First-principles data

monoclinic Al$_{4}$Ag$_{3}$Zn$_{5}$ [Cm]; HSE06; N(E) within ~0.4 eV of E$_{F}$ 0.193 states/eV per atom
PbSi2CGe2 [Cm]; PBEsol (remark: doubtful: it relaxed to a cell whose proportions differ from the given one's by over 8%); N(E) within ~0.4 eV of E$_{F}$ 0.079 states/eV per atom
monoclinic Ni$_{3}$CaSr$_{2}$Si$_{6}$ [C2/m]; r2SCAN; N(E) within ~0.4 eV of E$_{F}$ 0.330 states/eV per atom
cubic Ga$_{4}$Mn [Im$\bar{3}$m], +1% isotropic strain within the (001) plane; r2SCAN+rVV10; N(E) within ~0.4 eV of E$_{F}$ 0.246 states/eV per atom; largest local magnetic moment (spin contribution) 1.994 μB; E$_{strain}$ 1.954 meV/atom; mean biaxial stress (tension positive) 1.802 GPa [lab value: unstrained Ga4Mn (cubic PtHg4 type, Im-3m): ordered moment = 0.8 μB (for Mn, 1.5 K, neutron powder diffraction)]